First-principles data

formula & symmetry & system & measured & theory & result \\
\hline
aluminum gallium nitride (AlGa$_{3}$N$_{4}$) & Pmm2 & - & - & LDA & volume 12 Å³ per atom \\
Mo4SSe7 & P3m1 & -0.5% biaxial strain in the (0001) plane & - & HSE06@PBE & calculated smallest direct gap 1.670 eV \\
Al6Se7 & P21/m & - & - & PET-MAD-S 1.6 (machine-learned potential) & volume 21 Å³ per atom \\
ZrS$_{2}$ (zirconium disulphide) & P-3m1 & - & band gap 1.78 eV (single crystal, optical absorption) & r2SCAN & calculated band gap 1.0 eV \\